Compound & Space group & Method & ΔH_f [eV per atom] & expt. \\
\hline
VAu2 & Cmcm & rev-vdW-DF2 & -0.04 & - \\
neodymium ditelluride (NdTe2) & P4/nmm & vdW-DF-cx & -1.32 & - \\
YbAgGe & P-62m & vdW-DF2 & -0.40 & - \\
A15 Zr3Au & - & LDA & -0.41 & - \\
spinel cobalt(II) chromite & - & BLYP & -1.82 & formation enthalpy -1430 kJ/mol (298 K, thermochemical tables) \\
ZnSc2S4 & Fd-3m & SCAN & -1.85 & - \\
CrOCl & Pmmn & rVV10 & -1.77 & formation enthalpy -566.47 kJ/mol (298 K) \\
tetragonal TlInSe2 & I4/mcm & vdW-DF-cx & -0.51 & - \\
CsPbI2Br & Pnma & r2SCAN+rVV10 & -1.27 & - \\
D023 hafnium trialuminide & I4/mmm & GGA-PBEsol & -0.41 & formation enthalpy -148 kJ/mol (give or take 0.021, at 300 K, by direct drop calorimetry) \\
Mg2GeSe4 & Pnma & RPBE & -0.79 & - \\
Li2EuGeS4 & I-42m & r2SCANh & -1.45 & - \\
cesium sulphate (Cs2SO4) & Pnma & MACE-MPA-0 (a learned potential that was trained on PBE), at its own relaxed structure and not DFT's & -1.82 & formation enthalpy -1420 kJ/mol, or -2.1025 eV/atom (II, 298 K) \\
delafossite silver gallate & R-3m & r²SCAN & -1.42 & - \\
Ga4SnSe7 & Pc & GGA-PBEsol & -0.55 & - \\
magnesium dibromide (MgBr2) & P-3m1 & r2SCAN+D3 & -1.72 & formation enthalpy -517 kJ/mol (trigonal) \\
Yb2CdS4 & Fd-3m & PBE0 & -1.67 & - \\
cubic sodium monosulfide & - & optB86b-vdW & -1.15 & formation enthalpy -365 kJ/mol (298 K, thermochemical tables) \\
K3B6O10Br & R3m & GGA-PBE & -2.35 & - \\
Ba2YGaTe5 & Cmc2_1 & rev-vdW-DF2 & -1.34 & - \\
Na3AlF6 & P21/c & B3LYP & -3.43 & formation enthalpy -3297 kJ/mol (cryolite, monoclinic, 298 K) \\
wurtzite-stannite copper cadmium germanium sulfide & - & optB88-vdW & -0.46 & - \\
B2 ScCu & - & revPBE & -0.28 & - \\
Na2Zn3(SeO3)4 & C2/c & GGA-PBE & -1.19 & - \\
NaYbP2S6 & P-1 & r²SCAN & -0.98 & - \\
Zr2SnC MAX phase & P63/mmc & revPBE+D3 & -0.89 & - \\
Bi2Ga4O9 & Pbam & r2SCAN+rVV10 & -1.90 & - \\
CdMoTeO6 & P-421m & rVV10 & -1.67 & - \\
perovskite potassium trifluorocobaltate(II) & - & r2SCAN+rVV10 & -2.65 & - \\
hexagonal gallium monosulfide & - & HSEsol & -0.76 & formation enthalpy -210 kJ/mol (298 K) \\
D022 TaPd3 & I4/mmm & LDA & -0.54 & formation enthalpy -144.4 kJ/mol (direct synthesis calorimetry at 1473 K) \\
cobalt diphosphide (CoP2) & P2_1/c & PBE+D3 & -0.66 & - \\